Calculated properties

According to r2SCAN-L, Ba2FeF6 (I4/mmm, no. 139) (moments aligned ferromagnetically) has a magnetic moment of 0.44 μ_B/atom.

According to r2SCAN, CoPd (P3m1, no. 156) has a magnetic moment of 1.14 μ_B/atom. In the lab, CoPd (Fm-3m) shows a saturation moment per atom of 1.16 μB (extrapolated to 0 K and infinite field, magnetic induction).

At the PBEsol level, Mo4Rh8Co3Ni (Cm, no. 8) (biaxially strained by +1% in the (010) plane) shows a magnetic moment of 0.13 μ_B/atom.

According to OFR2, Ca2CrSbO6 (C2/m, no. 12) has a magnetic moment of 0.30 μ_B/atom. In the lab, Ca2CrSbO6 (P21/c) shows a saturation moment per atom of 0.235 μB (polycrystal, 2 K, magnetization).

At the r2SCAN level, W2Fe3Si (P63/mmc) (spins up-up-down) shows a magnetic moment of 0.22 μ_B/atom.

At the HSE06 level, MgV2O5 (Cmcm, no. 63) (+1.2% strain applied along the [001] axis) shows a magnetic moment of 0.25 μ_B/atom.

At the LDA level, TiTaO4 (P2/c, no. 13) shows a magnetic moment of 0.14 μ_B/atom.

At the PBEsol+SOC level, Pt5NiZn4 (P4/mmm) shows a magnetic moment of 0.09 μ_B/atom.

According to LDA (VWN), Y2CoNi4Si3 (P-4m2) has a magnetic moment of 0.19 μ_B/atom.

At the PBEsol level, Co (Fm-3m) (-2% uniaxial strain along [001]) shows a magnetic moment of 1.63 μ_B/atom. As measured, unstrained Co (close-packed cubic, Fm-3m) has a saturation moment per atom of 1.7 μB.

At the rev-vdW-DF2 level, FeNi5Al (P4/mmm) (remark: not the ground state) shows a magnetic moment of 0.00 μ_B/atom.

According to AM05, Ti4CoSe8 (C2/m) has a magnetic moment of 0.11 μ_B/atom.

According to MS0, Mg2MnIBr5 (Cm, no. 8) (ferromagnetic (010) planes stacked antiferromagnetically) has a magnetic moment of 0.00 μ_B/atom.

According to LDA, MgNi2O4 (I41/a, no. 88) (moments aligned ferromagnetically) has a magnetic moment of 0.28 μ_B/atom.

According to r2SCAN, Mn3Fe3PdNi (Cmcm, no. 63) (at p = 3 GPa) has a magnetic moment of 2.56 μ_B/atom.

At the PBEsol level, LaFeC2 (Cc, no. 9) shows a magnetic moment of 0.22 μ_B/atom.